Simulation summary

With HSE06, we obtain for monoclinic K2Ga2Se3 [C2/m] a theoretical least direct gap of 2.12 eV and a theoretical band gap with spin-orbit coupling of 2.10 eV.
With HSE06, we obtain for tetragonal C4H12Cl2CoN20 [P4nc] a theoretical least direct gap of 4.64 eV.
With HSE06, we obtain for PmYNb2O8 [I-4] (remark: 4f levels left out) a theoretical least direct gap of 5.63 eV.
With HSE06, we obtain for orthorhombic BaY2PdSe4 [Cmcm] a theoretical least direct gap of 1.25 eV and a theoretical band gap with spin-orbit coupling of 1.10 eV.
With HSE06, we obtain for β-Cu2V2O7 [C2/c] a theoretical least direct gap of 3.71 eV.
Experimentally, WO3 (monoclinic, P21/c) has a band gap of 2.8 eV. Experimentally, WO3 (phase not stated) has a band gap of 2.7 eV (indirect, approximate). With HSE06, we obtain for monoclinic WO3 [P21/c] a theoretical least direct gap of 3.11 eV, a theoretical band gap with spin-orbit coupling of 3.09 eV and a theoretical least direct gap with spin-orbit coupling of 3.09 eV.
Calculations on orthorhombic SrHoCuS3 [Cmcm] with HSE06 (remark: 4f levels left out) yield a theoretical least direct gap of 2.46 eV.
With HSE06, we obtain for monoclinic Y2O2(O2) [C2/m] a theoretical least direct gap of 5.91 eV and a theoretical band gap with spin-orbit coupling of 5.74 eV.
With HSE06, we obtain for monoclinic Na2(HF2)F2 [P2/m] a theoretical least direct gap of 4.20 eV.
Calculations on CsMnI2Cl [P4/mmm] with HSE06 yield a theoretical least direct gap of 3.24 eV and a theoretical band gap with spin-orbit coupling of 3.08 eV.
Calculations on monoclinic Li3Sc2TiS6 [C2/m] with HSE06 yield a theoretical least direct gap of 1.71 eV.
With HSE06, we obtain for triclinic Ca6Al3Si8N18 [P1] a theoretical least direct gap of 1.58 eV.
Calculations on triclinic C22H16N2O2 [P-1] with HSE06 yield a theoretical least direct gap of 1.99 eV and a theoretical band gap with spin-orbit coupling of 1.81 eV.
With HSE06, we obtain for ZrTiSe4 [P2/m] a theoretical least direct gap of 0.64 eV, a theoretical band gap with spin-orbit coupling of 0.24 eV and a theoretical least direct gap with spin-orbit coupling of 0.46 eV.
Calculations on CrTeSe4 [C2/m] with HSE06 yield a theoretical least direct gap of 0.41 eV.
Calculations on tetragonal Rb3PdF5 [P4/mbm] with r²SCAN yield a theoretical least direct gap of 2.80 eV.
With HSE06, we obtain for KSe2Br4 [P1] a theoretical least direct gap of 2.65 eV and a theoretical band gap with spin-orbit coupling of 2.55 eV.
With HSE06, we obtain for tetragonal Cs4NaCuO2Se [P4/mmm] a theoretical least direct gap of 2.26 eV and a theoretical band gap with spin-orbit coupling of 2.23 eV.
With HSE06, we obtain for Li3Tl2I5 [C2/m] a theoretical least direct gap of 3.75 eV, a theoretical band gap with spin-orbit coupling of 3.20 eV and a theoretical least direct gap with spin-orbit coupling of 3.30 eV.
With r²SCAN, we obtain for orthorhombic Rb2Pd(NO2)2Cl2 [Cmce] a theoretical least direct gap of 2.03 eV.
Calculations on trigonal Ca3As2 [P-3m1] with HSE06 yield a theoretical least direct gap of 2.09 eV and a theoretical band gap with spin-orbit coupling of 1.79 eV.
Calculations on triclinic Np2O3Cl4 [P-1] with HSE06 yield a theoretical least direct gap of 2.53 eV.
Experiment gives CaSnO3 (Pnma) an optical gap of 4.44 eV (at an unstated temperature). Calculations on tetragonal CaSnO3 [I4/mcm] with HSE06 yield a theoretical least direct gap of 4.05 eV, a theoretical band gap with spin-orbit coupling of 4.05 eV and a theoretical least direct gap with spin-orbit coupling of 4.05 eV.
With HSE06, we obtain for rhombohedral CuCo5O8 [R-3m] a theoretical least direct gap of 2.12 eV.
Calculations on CaV2O6 [C2/c] with GW (G0W0@r2SCAN) yield a theoretical least direct gap of 5.63 eV, a quasiparticle weight at valence top of 0.73 and a quasiparticle weight at conduction bottom of 0.74.
Calculations on trigonal LiAsTeO6 [P-31c] with r²SCAN yield a theoretical least direct gap of 3.68 eV and a theoretical band gap with spin-orbit coupling of 3.49 eV.
Calculations on C10H10Cl2N2O8 [P21/c] with r2SCAN+rVV10 yield a theoretical least direct gap of 2.80 eV.
With HSE06, we obtain for monoclinic HgCd2Cl6 [C2/m] a theoretical least direct gap of 4.02 eV, a theoretical band gap with spin-orbit coupling of 3.76 eV and a theoretical least direct gap with spin-orbit coupling of 3.99 eV.
Calculations on monoclinic Au2P7 [C2/m] with HSE06 yield a theoretical least direct gap of 1.02 eV, a theoretical band gap with spin-orbit coupling of 0.98 eV and a theoretical least direct gap with spin-orbit coupling of 0.98 eV.
With HSE06, we obtain for triclinic K3TiF6 [P-1] a theoretical least direct gap of 3.38 eV.
Calculations on Fr5HBr4 [I4/mmm] with HSE06 yield a theoretical least direct gap of 3.66 eV, a theoretical band gap with spin-orbit coupling of 3.33 eV and a theoretical least direct gap with spin-orbit coupling of 3.64 eV.
Calculations on triclinic C4H5O4NS [P-1] with r2SCAN+rVV10 yield a theoretical least direct gap of 3.94 eV.